formula & symmetry & functional & remark & formation energy from the elements [eV per atom] & lab value \\
\hline
CoPtPdNi & Pmmm & DFT (r2SCAN) & doubtful: it includes the strain energy of another functional's geometry & -0.1 & - \\
platinum silicide & Pm3̄m & DFT (PBE) & - & -0.2 & PtSi (Pnma): formation enthalpy -0.62 eV/atom (298.15 K) \\